Computed values

Within DFT-PBEsol, an ultrathin sheet of TiHfS2Se2 is found to have a work function φ of 5.4 eV.

AlGaIn2N4 (Pc, No. 7) (under biaxial strain of +1.6% in the (001) plane) was studied in DFT-PBE, where its average volume per atom equals 14 Å³/atom.

Within DFT-PBEsol, B2AlAs3 (P3m1, No. 156) is found to have a density of 4.631 g/cm^3, a nearest-neighbor distance averaged over all atoms of 2.151 Å, a lattice parameter along the a axis of 3.538 Å, a unit-cell edge length c of 18.09 Å and a d_avg (As site to first-shell neighbours) of 2.175 Å.

TiPtS2Se2 (P-3m1) (+1% biaxial strain in the (0001) plane) was studied in GFN1-xTB (tight binding) (remark: doubtful: it relaxed to a cell whose proportions differ from the given one's by over 8%), where its average DOS within approximately ±0.2 eV of the Fermi level equals 0.814 states/eV per atom, its E_strain equals 1.082 meV atom⁻¹ and its mean in-plane normal stress in the tension-positive convention equals 1.009 GPa.

AlRu2Ti (P4/mmm, No. 123) (+1% [001] uniaxial strain) was studied in SevenNet-0 (machine-learned potential), where its lowest optical-branch frequency at the BZ center (negative for an imaginary mode) equals 102.2 cm⁻¹.

Within vdW-DF-C09, BiCuO2 (Immm, No. 71) (under biaxial strain of -0.75% in the (010) plane) is found to have an average volume per atom of 16 Å³/atom.

Li8Te3O (Pm-3m, No. 221) was studied in RPBE, where its ΔE_f equals -1.0 eV per atom.

GeSiO4 (Cmmm, No. 65) (+1% [100] uniaxial strain) was studied in DFT-PBEsol, where its average volume per atom equals 9 Å³/atom.

NiPt2Co (Cmmm, No. 65) was studied in DFT-PBEsol, where its average DOS within approximately ±0.2 eV of the Fermi level equals 1.309 states/eV per atom, its mean Fermi speed equals 2.920 10⁵ m/s, its DOS spin polarization near E_F equals -63.56 % and its largest local magnetic moment (spin contribution) equals 1.933 μB.

Within DFT-PBEsol, HgK2F2Cl2 (I4/mmm, No. 139) is found to have a ΔE_f of -1.7 eV per atom.

Within DFT-PBEsol, Ta5Zr3C8 (R-3m, No. 166) (under uniaxial strain of +1.6% in the [0001] direction, other dimensions fixed) is found to have a nearest-neighbor distance averaged over all atoms of 2.255 Å, a minimum first-shell distance around Ta of 2.235 Å and a d_max from Ta to its first coordination shell of 2.249 Å.

Al4NAsSb2 (R3m, No. 160) was studied in MACE-MPA-0 (machine-learned potential), where its C11 equals 23.37 GPa, its C12 equals 96.89 GPa, its C13 equals 52.57 GPa, its C33 equals 137.1 GPa and its C44 equals 25.34 GPa.

Within PET-MAD-S 1.6+D3(BJ) (machine-learned potential), Ga2Tl2Se3Te (P3m1, No. 156) is found to have an average volume per atom of 29 Å³/atom.

In2S3 (R-3m) (+1.5% biaxial strain in the (0001) plane, other dimensions held) was studied in DFT (LDA), where its computed energy gap equals 0.3 eV. Experiment gives unstrained In2S3 (beta, tetragonal, I41/amd) a band gap of 2.0 eV (single crystal, optical absorption).

ZnCd2Te3 (I-4m2, No. 119) (under biaxial strain of -2% in the (001) plane) was studied in MACE-MPA-0 (machine-learned potential), where its E_strain equals 3.364 meV atom⁻¹ and its mean in-plane normal stress in the tension-positive convention equals -0.801 GPa.

Within PET-MAD-S 1.6 (machine-learned potential), Si3C2Ge (Cm, No. 8) (under biaxial strain of +1.5% in the (001) plane) is found to have an E_strain of 5.096 meV atom⁻¹ and a mean in-plane normal stress in the tension-positive convention of 3.998 GPa.

Within GW (G0W0@PBE), GeSi5 (P3m1, No. 156) (under biaxial strain of +2.25% in the (0001) plane) is found to have a computed energy gap of 0.9 eV.

GeSi3O8 (P-4m2, No. 115) was studied in rigid-ion Morse (force field), where its average volume per atom equals 18 Å³/atom.

Ge3S5Se (P3m1, No. 156) was studied in PBE+D3(BJ), where its average volume per atom equals 20 Å³/atom.

Hf3ZrO8 (P-4m2) (+2% biaxial strain in the (100) plane) was studied in DFT-PBEsol, where its average volume per atom equals 11 Å³/atom.

Li4TiNi3O8 (C2/m) was studied in PBE+U, where its average volume per atom equals 9 Å³/atom.

Within PET-MAD-S 1.6 (machine-learned potential), VN (P6_3mc, No. 186) is found to have a Hill shear modulus of 39.23 GPa, an E_Hill of 111.3 GPa, a C11 of 242.2 GPa, a C12 of 189.7 GPa, a C13 of 213.4 GPa and a C33 of 415.9 GPa. In the lab, VN (Fm-3m) shows a shear modulus of 159 GPa (isotropic average). In the lab, VN (cubic, Fm-3m) shows a Young's modulus of 380 GPa (298 K).

Within PBE+D3(BJ), W4S3Se5 (P3m1, No. 156) (+2% equibiaxial strain in (0001), other strain components zero) is found to have a nearest-neighbor distance averaged over all atoms of 2.487 Å, a minimum first-shell distance around Se of 2.538 Å and a d_max from Se to its first coordination shell of 2.548 Å.

laffittite (HgAgAsS3) was studied in PW91, where its directionally averaged hole effective mass (harmonic mean) equals 1.149 m_0.

Mo2W2S5Se3 (P3m1, No. 156) (under biaxial strain of +1.5% in the (0001) plane) was studied in PBE+D3(BJ), where its average volume per atom equals 19 Å³/atom.

Within DFT-r2SCAN, LaSbAl2O6 (I-42m, No. 121) is found to have a ΔE_f of -2.9 eV per atom.

Within DFT-PBE, SnMg2SiAs4 (C2, No. 5) is found to have a computed minimum direct energy gap of 0.829 eV.

Pr3BePS4 (P-43m, No. 215) was studied in PET-OMat-S (machine-learned potential), where its ΔE_f equals -1.6 eV per atom.

Within r²SCAN+D3(BJ)-ATM, LuNaSSe (I41md) (+1.5% uniaxial strain along [110]) (remark: without LO-TO splitting) is found to have a highest phonon wavenumber at q = 0 (without LO–TO splitting) of 271 cm⁻¹.

Within PET-OMat-S (machine-learned potential), NaH2AlCO5 (Imma, No. 74) (+1% [001] uniaxial strain) is found to have an average volume per atom of 10 Å³/atom. As measured, unstrained NaH2AlCO5 (Imma) has a volume of 9.84 Å³/atom (diffraction).

Within PET-OMAD-S (machine-learned potential), an ultrathin sheet of HfTe2 (remark: without LO-TO splitting) is found to have a highest phonon wavenumber at q = 0 (without LO–TO splitting) of 186 cm⁻¹.

HfSiO4 (P2_1/c, No. 14) was studied in DFT-PBE, where its computed energy gap equals 3.2 eV. Experimentally, HfSiO4 (amorphous) has a band gap of 6.0 eV.